First-principles data

[HSE06] AlAuNb (#187) (remark: without LO-TO splitting): highest phonon wavenumber at q = 0 (without LO–TO splitting) = 345 1/cm
[PET-OMAD-S (machine-learned potential)] 4H-SiC (P63mc), +3% biaxial strain in the (10-10) plane: strain energy = 28.75 meV atom⁻¹, mean in-plane stress σ∥ (positive = tensile) = 14.20 GPa
[PBEsol] SrRuGe3 (I4mm): formation energy from the elements = -0.45 eV atom⁻¹
[optB88-vdW] HfAgRbF₆ (#149): theoretical Eg^dir = 3.256 eV
[HSE06] SnCdPAs (#24), +1% equibiaxial strain in (100): theoretical band gap Eg = 0.67 eV
[MACE-MPA-0 (machine-learned potential)] HfCa₅BaO₈ (#71): V/N = 15.9 Å³/atom
[OFR2] Cs3KH4 (Cmmm): V/N = 28.5 Å³/atom
[PBEsol] WC-type NbN, -3% equibiaxial strain in (101̄0): V/N = 10.2 Å³/atom; vs measured: unstrained NbN (P-6m2): volume = 10.44 Å³/atom (diffraction)
[HSE06] Na2TiTeO6 (R3), -0.8% biaxial strain in the (0001) plane: theoretical Eg^dir = 4.654 eV, strain energy = 1.554 meV atom⁻¹, mean in-plane stress σ∥ (positive = tensile) = -2.519 GPa
[HSE06] PdOsLa₂ (#38): theoretical band gap Eg = 0.00 eV
[r²SCAN+SOC] Ag2ThAu2Se4 (C2/m) (remark: doubtful: it includes the strain energy of another functional's geometry): formation energy from the elements = -0.62 eV atom⁻¹
[HSE06] KSbO₂ (#15): formation energy from the elements = -1.50 eV atom⁻¹
[PET-MAD-S 1.6 (machine-learned potential)] Hg₂Ag₂LaMg (#164): lowest optical-branch frequency at the BZ center (negative for an imaginary mode) = 30.59 1/cm
[MS-PBEl] PtPdSe₂ (#47): theoretical band gap Eg = 0.00 eV
[SCAN0] Ga₄NP₂As (#115): theoretical Eg^dir = 1.872 eV
[SevenNet-l3i5 (machine-learned potential)] LaTi2Ir3 (P4/mmm): formation energy from the elements = -0.82 eV atom⁻¹
[HSE06] Hg₂Cd₃MgS₆ (#156), +1.6% uniaxial deformation along [112̄0] (remark: without LO-TO splitting): highest phonon wavenumber at q = 0 (without LO–TO splitting) = 364 1/cm
[r2SCAN] CuRhZrMg (#216): average DOS within approximately ±0.2 eV of the Fermi level = 0.677 states/eV per atom, average vF = 4.872 10⁵ m/s, isotropically averaged Drude plasma energy = 5.182 eV, directionally averaged resistivity–mean free path product = 9.076 10⁻¹⁶ Ω m²
[PBEsol] AlB4N5 (R3m), +1% biaxial strain in the (0001) plane (remark: without LO-TO splitting): highest phonon wavenumber at q = 0 (without LO–TO splitting) = 1239 1/cm
[r2SCAN] Ga₃Sc₂La (#123): a-axis lattice constant = 3.468 Å, c lattice constant = 10.53 Å, mass per unit volume = 5.740 g/cc, mean nearest-neighbour distance = 2.958 Å, shortest bond length from Ga to its first coordination sphere = 2.893 Å, d_max from Ga to its first coordination shell = 3.468 Å
[MACE-MPA-0 (machine-learned potential)] In₂Cu₃Sc₂ (#166): polycrystalline shear modulus in the Voigt-Reuss-Hill approximation = 20.75 GPa, Hill-averaged Young's modulus = 56.49 GPa, C11 = 113.2 GPa, C12 = 69.45 GPa, C13 = 45.58 GPa, C33 = 82.30 GPa
[r2SCAN] Ag₂MgGeSe₄ (#121), with the lattice vectors of MgAg₂SnSe₄: mean nearest-neighbour distance = 2.515 Å, ⟨d⟩ from the Ge site to its 4 NNs = 2.412 Å
[HSE06] AuMnSc₂C (#123), pressure: 4 GPa (remark: not the ground state): V/N = 15.9 Å³/atom
[DD-PBE0] Al₄ScN₅ (#119): theoretical band gap Eg = 4.22 eV; vs measured: Al0.8Sc0.2N (alloy, P63mc): band gap = 5.0 eV (film, absorption edge from spectroscopic ellipsometry)
[PBEsol] AuPtRhLu (#47), with the lattice vectors of ScRhPtAu: lowest optical-branch frequency at the BZ center (negative for an imaginary mode) = 116.1 1/cm
[r2SCAN] MoHfGe (#62), +4.5% equibiaxial strain in (100) (remark: without LO-TO splitting): highest phonon wavenumber at q = 0 (without LO–TO splitting) = 269 1/cm
[r2SCAN] VCu₂AgSe₄ (#111): direction-averaged hole mass mh (harmonic mean) = 0.644 m_e
[AM05] Pb₃MgO₄ (#215): direction-averaged hole mass mh (harmonic mean) = 1.021 m_e
[SevenNet-l3i5 (machine-learned potential)] HgPdHf₄ (#123): lowest optical-branch frequency at the BZ center (negative for an imaginary mode) = 48.02 1/cm
[MACE-MPA-0 (machine-learned potential)] In₂LiPtTi₂ (#187): K0 = 98 GPa
[HSE06] 2H-Ag, -1% equibiaxial strain in (112̄0): V/N = 17.7 Å³/atom; vs measured: unstrained Ag (P63/mmc): volume = 17.81 Å³/atom (diffraction)
[r²SCAN+D3(BJ)-ATM] CdPt5As (P4/mmm): average DOS within approximately ±0.2 eV of the Fermi level = 0.407 states/eV per atom